Lattice constant a: calculated and measured

HfVSi (P4/nmm). Calculations give 3.645 Å with r2SCAN meta-GGA. Measurements give 3.662 Å (PbFCl type).

A15 Zr3Au. Calculations give 5.522 Å with DFT (PBE), 5.51 Å with r2SCAN meta-GGA, 5.482 Å with rev-vdW-DF2, 5.448 Å with DFT (PBEsol) and 5.401 Å with DFT-LDA. Experiment gives 5.482 Å (A15) and 5.486 Å (diffraction).

Ca2N (R-3m). Calculations give 3.507 Å with DFT-LDA, 3.598 Å with PBE0, 3.557 Å with DFT (PBEsol), 3.617 Å with BEEF-vdW and 3.609 Å with DFT (PBE). Measurements give 3.627 Å (298 K, diffraction) and 3.638 Å (anti-CdCl2 type).

calcite-type TiBO3. Calculations give 4.672 Å with r2SCAN meta-GGA, 4.662 Å with DFT (PBEsol) and 4.702 Å with DFT (PBE). Measurements give 4.672 Å (diffraction).

ThIr3B2 (P6/mmm). Calculations give 5.465 Å with r2SCAN meta-GGA. In the lab it is 5.449 Å (CeCo3B2 type).

PdNiF6 (R-3). Calculations give 5.019 Å with HSE06 hybrid DFT and 4.887 Å with r2SCAN meta-GGA. Experiment gives 4.93 Å (LiSbF6 type).

Nd2O2Se (P-3m1). Calculations give 3.919 Å with DFT (PBEsol) and 3.993 Å with DFT (PBE). In the lab it is 3.975 Å (hexagonal La2O3 type).

W6Fe6C (Fd-3m). Calculations give 10.9 Å with DFT (PBE). Measurements give 10.934 Å.

Li3In2 (R-3m). Calculations give 4.729 Å with r2SCAN meta-GGA, 4.696 Å with DFT (PBEsol) and 4.756 Å with DFT (PBE). In the lab it is 4.748 Å (diffraction) and 4.74 Å (single crystal, single-crystal X-ray diffraction).

ErNi2Si2 (I4/mmm). Calculations give 3.9 Å with DFT (PBEsol). Experiment gives 3.943 Å (295 K, diffraction).

MgAgSb (I-4c2). Calculations give 9.145 Å with DFT (PBEsol) and 9.222 Å with r2SCAN meta-GGA. Measurements give 9.176 Å (295 K, powder XRD).

ErNi2Al3 (P6/mmm). Calculations give 8.972 Å with DFT (PBE). In the lab it is 9.01 Å (HoNi2.6Ga2.4 type).

KCdCO3F (P-6m2). Calculations give 5.123 Å with DFT (PBE) and 5.052 Å with r2SCAN meta-GGA. In the lab it is 5.132 Å (293 K, diffraction) and 5.129 Å (hexagonal KCaCO3F-type, 300 K, powder XRD).

alpha-Li3N. Calculations give 3.596 Å with HSE06 hybrid DFT, 3.609 Å with DFT (PBEsol), 3.618 Å with optB88-vdW, 3.61 Å with r2SCAN meta-GGA and 3.607 Å with LAK. In the lab it is 3.648 Å (293 K, powder X-ray diffraction), 3.677 Å (diffraction) and 3.652 Å (hexagonal).

filled skutterudite NdRu4Sb12. Calculations give 9.261 Å with DFT (PBEsol). Experiment gives 9.264 Å (filled skutterudite).

TiPdGe (P-62m). Calculations give 6.594 Å with r2SCAN meta-GGA, 6.65 Å with DFT (PBE) and 6.554 Å with DFT (PBEsol). Measurements give 6.603 Å (X-ray diffraction).